Calculated properties

When a neutral aluminum vacancy (V$_{Al}$) in InAlB$_{2}$N$_{4}$ in Pmm2 (32-atom cell) is calculated with GGA-PBEsol, the calculated widest gap near the Fermi level is 1.201 eV and the calculated gap between filled and empty levels is 0.053 eV. We ran HSE on nickel stannate in R3c and found that its calculated widest gap near the Fermi level is 2.930 eV, its calculated gap between filled and empty levels is 2.930 eV and its largest spin moment on one atom is 1.698 μB. When neutral antisite tellurium on the sulfur sublattice (Te$_{S}$) (next to 3 Bi and 3 Sb) in Bi$_{3}$SbS$_{3}$Te$_{3}$ in Cm (30-atom cell) is calculated with HSE06+D3(BJ), the calculated widest gap near the Fermi level is 0.992 eV and the calculated gap between filled and empty levels is 0.992 eV. We ran HSE on PbCdSeTe in P1 and found that its calculated widest gap near the Fermi level is 0.839 eV and its calculated gap between filled and empty levels is 0.839 eV. When bromine substituting for chlorine (Br$_{Cl}$) in LiH$_{3}$N$_{3}$C$_{3}$O$_{3}$Cl in R3m (1 in 4) is calculated with SCAN0, the calculated widest gap near the Fermi level is 7.075 eV and the calculated gap between filled and empty levels is 7.075 eV. When chlorine substituting for sulfur (Cl$_{S}$) (next to 1 Sb) in Rb$_{2}$Ba$_{3}$Cu$_{2}$Sb$_{2}$S$_{10}$ in P$\bar{1}$ (1 in 20) is calculated with HISS (remark: doubtful), the calculated widest gap near the Fermi level is 1.409 eV. We ran r²SCAN on chlorine substituting for selenium (Cl$_{Se}$) (3-fold site) in Ga$_{5}$P$_{3}$Se$_{3}$ in Pm (1 in 9) and found that its calculated widest gap near the Fermi level is 0.986 eV and its calculated gap between filled and empty levels is 0.000 eV. We ran HSEsol on neutral antisite iodine on the vanadium sublattice (I$_{V}$) in a sheet of MgVI$_{4}$ (36-atom cell) and found that its calculated widest gap near the Fermi level is 1.978 eV, its calculated gap between filled and empty levels is 0.797 eV, its net spin moment of the cell is 16 μB and its largest spin moment on one atom is 2.685 μB. We ran HSE on Rb$_{2}$CaZnF$_{6}$ in Fm$\bar{3}$m and found that its calculated widest gap near the Fermi level is 7.928 eV and its calculated gap between filled and empty levels is 7.928 eV. We ran DD-RSH-CAM on iridium substituting for vanadium (Ir$_{V}$) in zircon-type lutetium orthovanadate in I4$_{1}$/amd (1 in 6) (remark: doubtful) and found that its calculated widest gap near the Fermi level is 3.618 eV. Experiment gives LuVO4 (I41/amd) an optical gap of 3.76 eV (at an unstated temperature, by optical absorption, on a single crystal). When Pb substituting for Zr in monoclinic ZrO2 in P21/c (1 in 8) is calculated with LDA, the calculated widest gap near the Fermi level is 2.268 eV and the calculated gap between filled and empty levels is 2.268 eV. As measured, undoped ZrO2 (P21/c) has a band gap of 5.5 eV. We ran HSE on neutral antisite gadolinium on the strontium sublattice (Gd$_{Sr}$) in SrGd$_{2}$O$_{4}$ in Fd$\bar{3}$m (28-atom cell) and found that its calculated widest gap near the Fermi level is 4.496 eV and its calculated gap between filled and empty levels is 0.000 eV. When BiN$_{9}$ in P$\bar{1}$ is calculated with optB88-vdW, the calculated widest gap near the Fermi level is 2.283 eV and the calculated gap between filled and empty levels is 2.283 eV. We ran HSE on Sr substituting for Ba (site 3 of 3) in Ba4Nb2O9 in P63/m (1 in 8) and found that its calculated widest gap near the Fermi level is 5.238 eV and its calculated gap between filled and empty levels is 5.238 eV. We ran r²SCAN on C substituting for Ge in GeSi7 in P2/c (1 in 4) and found that its calculated widest gap near the Fermi level is 0.702 eV and its calculated gap between filled and empty levels is 0.702 eV. We ran B1WC on MgSiO3 post-perovskite in Cmcm and found that its calculated widest gap near the Fermi level is 6.822 eV and its calculated gap between filled and empty levels is 6.822 eV. As measured, MgSiO3 (enstatite, Pbca) has a band gap of 8.8 eV (300 K, normal-incidence specular reflectance).